When Nb₂BiCsO₇ [Pmc2₁] is calculated with r2SCAN meta-GGA, the lattice constant a is 11.54 Å, the lattice constant b is 5.418 Å and the lattice constant c is 5.495 Å. In experiments on Nb2BiCsO7 (Pmc21), a = 11.37, b = 5.422, c = 5.496 Å (295 K, powder XRD, on the paper's own axes).

We ran DFT (PBEsol) on the neutral point defect Vac_Zn (site 1 of 2) in ZnBeTe₂ [Cm] (32-atom simulation cell, with respect to the elemental phases) and found that its formation energy is 2.16 eV.

When the (100) surface of CsAlCl4 [Pnma] (5.8 Å film) is calculated with HISS, the calculated smallest direct gap is 7.548 eV.

We ran HSE06 hybrid DFT on the (11-20) surface of Hf2CN4 [P-3m1] (3.5 Å film) and found that its electron affinity is 2.77 eV.

We ran DFT (PBEsol) on CaNb3O8 [P1] (remark: doubtful: it relaxed to a cell whose proportions differ from the given one's by over 8%) and found that its density of states within about 0.4 eV of the Fermi level is 0.266 states/eV per atom.

When HfTaNbWC4 [Cm] is calculated with r2SCAN meta-GGA, the transverse speed of sound in a polycrystal is 4.175 km/s and the elastic Debye temperature is 614.2 K.

We ran DFT (PBEsol) on the (11-20) facet of Cu₂AgPt [R-3m] (thickness t = 4.1 Å) and found that its density of states within about 0.2 eV of the Fermi level is 0.762 states/eV per atom.

We ran GFN1-xTB (tight binding) on a sheet of NbMoS3Se and found that its calculated widest gap near the Fermi level is 0.980 eV and its calculated gap between filled and empty levels is 0.000 eV.

We ran HSE06 hybrid DFT on GeCr₂VSe₆ [R3] and found that its calculated band gap is 0.00 eV.

When a neutral Te vacancy (site 2 of 7) in CdHg3Zn3Te7 [R3m] (42-atom cell, from the pure elements) is calculated with SevenNet-0+D3(BJ) (machine-learned potential), the formation energy is 1.26 eV.

When the (100) facet of BiAgRb₂Cl₆ [I4/m] (thickness t = 11.0 Å) is calculated with r²SCAN+D3(BJ)-ATM, the surface energy is 0.29 J/m2.

When the (010) facet of Cu₂SiS₂Se [Imm2] (thickness t = 22.0 Å) is calculated with r2SCAN meta-GGA, the electron affinity is 4.09 eV.

When the (110) facet of ordered Mg₂.₅Zn₀.₅Ga₂ [P4/mmm] (thickness t = 9.3 Å) is calculated with HSE06 hybrid DFT, the density of states within about 0.2 eV of the Fermi level is 0.335 states/eV per atom.

We ran HSE06 hybrid DFT on the (0001) surface of La3Co3Bi [P63/m] (6.3 Å film) and found that its magnetic moment is 0.05 μB/atom.

When CoPt3 [Pmmm] is calculated with PBEsol+SOC, the magnetic moment is 0.68 μB/atom. When Co0.25Pt0.75 (Pm-3m) is measured, the saturation moment per atom is 0.61 μB.

When the (100) facet of Zn₄Cu₂Mg [I4/mmm] (thickness t = 9.5 Å) is calculated with HSE06 hybrid DFT (remark: doubtful: it includes the strain energy of another functional's geometry), the surface energy is 1.10 J/m2.